Computed values

nickel monosilicide (NiSi) (C2/c)
functional: SevenNet-l3i5 (machine-learned potential)
remark: doubtful
total energy with respect to the Pmmn-ordered phase: 137.1 meV atom⁻¹

Ag6AsPS6 (R3), at 0.5 GPa
functional: PBEsol
calculated minimum direct band gap: 1.420 eV

C6Al2Cl10N2S4 (P-1)
functional: rVV10
remark: doubtful
average electron effective mass: 1.82 mₑ

V2Nb2C3 (C2/m)
functional: r²SCAN
E_f: -0.64 eV per atom

Mg2NbN3 (C2/c)
functional: PBEsol
incompressibility: 151 GPa

CrVZrN3 (P3m1), under biaxial strain of -0.75% in the (0001) plane
functional: r²SCAN
remark: doubtful
atomic volume: 10.0 Å³ per atom

lithium orthotellurate (Li6TeO6) (R-3)
functional: r²SCAN
atomic volume: 9.6 Å³ per atom
experimental value: volume = 9.69 Å³/atom (diffraction)

Si4Ge3Sn (Cmm2)
functional: HSE06
energy at which optical absorption first reaches 10 per micrometre: 2.227 eV
reflectance (589 nm): 39.89 %
optical constant n at 589 nm: 4.408
optical constant n at 193 nm: 1.117
193 nm extinction coefficient: 2.848

CaNiO3 (P63mc)
functional: PBEsol+DMFT
highest long-lived on-site d-electron moment in the paramagnetic (PM) phase: 0.000 Bohr magnetons
largest instantaneous d-electron local moment: 1.174 Bohr magnetons

Zn2SeTe (Cm)
functional: r²SCAN
E_f: -0.67 eV per atom

Pb2AlNbO6 (Fm-3m)
functional: DD-RSH-CAM
calculated minimum direct band gap: 4.868 eV

La2Pt4InPb3 (P-4m2)
functional: MS2
E_f: -0.63 eV per atom

CaCuZn2Se4 (I-42m)
functional: r²SCAN
N(E) within ~0.2 eV of E_F: 0.966 states/eV per atom

LiAgSiSSe2 (P21)
functional: HSE06
density: 4.075 g/cm³
mean distance to the closest neighbouring atom: 2.326 angstrom
cell length a: 7.024 angstrom
b-axis lattice constant: 6.215 angstrom
cell parameter along the c axis: 7.127 angstrom
β angle of the conventional unit cell: 119.3 °

FePb2C6P6 (P-3)
functional: LDA
remark: doubtful: it includes the strain energy of another functional's geometry
E_f: 1.13 eV per atom

MnPt6Zn (P4/mmm)
functional: rMGGAC
N(E) within ~0.2 eV of E_F: 0.715 states/eV per atom
spin polarisation near the Fermi level: 7.86 %
highest spin magnetic moment among all atomic sites: 4.085 Bohr magnetons

Al4ZrTi2O12 (R-3), under uniaxial strain of -1.5% in the [11-20] direction
functional: r²SCAN
energy difference ΔE with respect to the unstrained lattice: 2.313 meV atom⁻¹
σ_uniaxial (tensile > 0): -4.794 GPa

W2Co2Ni3 (Cmmm), spin spiral with a rotation angle of 120°
functional: PBEsol
magnetic moment: 0.00 μB per atom

IrB2 (Pmmn), at 20 GPa
functional: TPSS
N(E) within ~0.2 eV of E_F: 0.275 states/eV per atom

Ti3Nb3Ge4 (Amm2), +2% biaxial strain in the (001) plane
functional: PBEsol
atomic volume: 16.4 Å³ per atom

molybdenum hexafluoride (MoF6) (Pnma)
functional: GW (G₀W₀@r2SCAN)
calculated minimum direct band gap: 7.609 eV

Co3Si (Pm-3m), ferromagnetic (111) sheets with alternating magnetization
functional: HSE06
N(E) within ~0.4 eV of E_F: 0.231 states/eV per atom
highest spin magnetic moment among all atomic sites: 1.194 Bohr magnetons

Ba3Bi2 (R-3c)
functional: DD-r2SCANH
calculated energy gap: 1.45 eV

Cu2Nb2O7 (C2/m)
functional: PBEsol
highest spin magnetic moment among all atomic sites: 0.610 Bohr magnetons